First-principles data

| Crystal | Symmetry | System | observed | Functional | Remark | Result |
|---|---|---|---|---|---|---|
| Hf1 Lu1 N2 | R-3m, No. 166 | - | - | DFT (PBEsol) | - | volume 12.0 Å³/atom |
| S | P3₂21, No. 154 | - | - | HSE06+D3 | - | CBM effective mass 0.99 m0 |
| Bi1 Hf4 Ni4 Sb3 | P2₁/m, No. 11 | - | - | r²SCAN+D3(BJ) | - | volume 20.8 Å³/atom |
| In2 S3 | R-3m, No. 166 | - | In2 S3 (R-3c): volume 21.83 Å³/atom (diffraction) | HSE06+D3 | - | volume 24.2 Å³/atom |
| Al1 Cu1 Ni1 | Imma, No. 74 | - | - | HSEsol | - | volume 12.1 Å³/atom |
| Pb4 S7 Zn3 | R3m, No. 160 | - | - | PET-OMat-S (machine-learned potential) | doubtful: it relaxed to a cell whose proportions differ from the given one's by over 8% | volume 24.8 Å³/atom |
| Rh1 Ta1 | P2₁/m, No. 11 | - | - | DFT (PBEsol) | - | isotropic aggregate V_S 2.367 km/s; elastic Debye temperature θ_D 317.4 K |
| C₄H₁₂Sb₁₀S₈ | P-1, No. 2 | at 2 GPa | - | r²SCAN+rVV10 | - | harmonic average of the effective mass of holes over crystal directions 1.000 m0 |
| B3 O15 P3 Pb1 Sr2 | C2, No. 5 | +1% uniaxial strain along [100] | - | PET-OMat-S (machine-learned potential) | - | strain energy 0.440 meV per atom; uniaxial stress (tension positive) 1.153 GPa |
| LaBi | P4/mmm | at 3 GPa | LaBi (NaCl type, Fm-3m) at ambient pressure: band gap 0 eV (a metal, no gap) | hybrid DFT (HSE06) | - | calculated E_g 0.00 eV |
| Te3 Ti2 | R-3, No. 148 | +3% biaxial strain in the (10-10) plane | - | hybrid DFT (HSE06) | - | calculated E_g 0.00 eV |
| Cd2 Hg1 Se2 Te1 | P3m1, No. 156 | - | - | MACE-MPA-0 (machine-learned potential) | - | bulk modulus K 38 GPa |
| N2O | Pnma | +1.12% shear strain between [001] and [100] | - | DD-r²SCANH | - | calculated E_g^dir 11.01 eV |
| Hf4MoSi3 | I4/mcm | -0.8% biaxial strain in the (110) plane | - | DFT (r2SCAN) | - | volume 17.0 Å³/atom |
| S2 Se1 Te3 Zn6 | P1, No. 1 | - | - | BEEF-vdW | - | calculated E_g^dir 1.185 eV |
| Mo1 O6 Pb3 | C2/m, No. 12 | -3% biaxial strain in the (001) plane, other dimensions held | - | DFT (PBEsol) | - | CBM effective mass 0.55 m0 |
| SnGeTe3 | P-31m | -1% biaxial strain in the (0001) plane | - | optB88-vdW | - | volume 33.0 Å³/atom |
| C3 Pb2 Ta5 | R-3m, No. 166 | - | - | PET-OMAD-S (machine-learned potential) | - | elastic stiffness c44 56.19 GPa; Poisson's ratio (Voigt–Reuss–Hill average) 0.339; polycrystalline longitudinal sound velocity 4.149 km/s; isotropic aggregate V_S 2.050 km/s; elastic Debye temperature θ_D 278.1 K |
| Ni2 Te6 V1 | C2/m, No. 12 | - | - | hybrid DFT (HSE06) | doubtful: it includes the strain energy of another functional's geometry | enthalpy of formation -0.37 eV atom⁻¹ |
| C10H10Fe | P21/c | - | - | HSE06+D3(BJ) | - | volume 9.0 Å³/atom |
| γ-InSe | R3m | -2% uniaxial strain along [1-100] | unstrained InSe (layered, R3m): electron mass 0.081 m_e (along c, cyclotron resonance) | rev-vdW-DF2 | doubtful: the gap is so narrow that the bands may be inverted | CBM effective mass 0.06 m0 |
| Ir1 Mg2 Pt9 | P4/mmm, No. 123 | - | - | TM | - | DOS near E_F (about ±0.4 eV) 0.951 states/eV per atom |
| α-O | C2/m, No. 12 | - | - | rev-vdW-DF2 | doubtful: a reported test of magnetic order or of stability may not show what is said of it | total magnetic moment per atom 1.00 μB per atom |
| Cu4 Pt3 | R3m, No. 160 | -1.5% biaxial strain in the (10-10) plane | - | DFT (r2SCAN) | - | volume 13.2 Å³/atom |